DFT results

compound	symmetry	system	method	remark	result	expt.
Ca2NI	P63/mmc	neutral Ca vacancy, 32-atom cell	r2SCAN+D3(BJ)	-	net magnetic moment of the simulation cell (spin only) 2 μ_B; maximum site-projected spin moment 0.586 μ_B	-
MnCl4	#15	neutral Mn-site vacancy, supercell of 30 atoms	r²SCAN	-	net magnetic moment of the simulation cell (spin only) 15 μ_B; maximum site-projected spin moment 2.866 μ_B	-
RbCs3Te2	#115	neutral Cs-site vacancy (site 2 of 3), supercell of 24 atoms	GGA-PBEsol	-	net magnetic moment of the simulation cell (spin only) 0.986 μ_B; maximum site-projected spin moment 0.137 μ_B	-
famatinite Cu3SbS4	I-42m	Fe substituting for Cu (site 1 of 2), 1 in 12	HSE	-	net magnetic moment of the simulation cell (spin only) 3.681 μ_B; maximum site-projected spin moment 3.442 μ_B	-
PtS	P42/m	Co substituting for Pt (site 3 of 3), 12.5% Co	GGA-PBEsol	-	net magnetic moment of the simulation cell (spin only) 0.970 μ_B; maximum site-projected spin moment 0.846 μ_B	-
AuCs2As	#63	neutral Au-site vacancy, supercell of 32 atoms	HSE	doubtful	net magnetic moment of the simulation cell (spin only) 1 μ_B	-
Mo2SSe2Te	#187	neutral Mo antisite on the Se site (site 1 of 2), supercell of 36 atoms	DFT-LDA	doubtful: the moment doesn't fit the electron count, so bands are partly filled on this k-mesh	net magnetic moment of the simulation cell (spin only) 1.329 μ_B; maximum site-projected spin moment 0.922 μ_B	-
Al4CuCo	#156	neutral Cu antisite on the Al site (next to 6 Al, 3 Co and 3 Cu), supercell of 24 atoms	DFT-LDA	doubtful	net magnetic moment of the simulation cell (spin only) 1.967 μ_B	-
V3Ba2O9	#4	Bi atom occupying a vanadium lattice site (site 3 of 3), 1 of 6 replaced	r²SCAN	-	net magnetic moment of the simulation cell (spin only) 0.000 μ_B	-
L12 Ni3Mn	-	Ge atom occupying a Ni lattice site, 1 of 24 replaced	TM	doubtful	net magnetic moment of the simulation cell (spin only) 39.69 μ_B	-
CoMnGe	#194	-	AM05	-	net magnetic moment of the simulation cell (spin only) 35.51 μ_B; maximum site-projected spin moment 2.516 μ_B	ordered moment = 2.4 μB (hexagonal Ni2In-type, for Mn, NMR)
Ga2Zn3CdAg2S8	#1	Ti atom occupying a Ga lattice site (site 2 of 2), 1 of 4 replaced	r²SCAN	-	net magnetic moment of the simulation cell (spin only) 1 μ_B; maximum site-projected spin moment 0.806 μ_B	-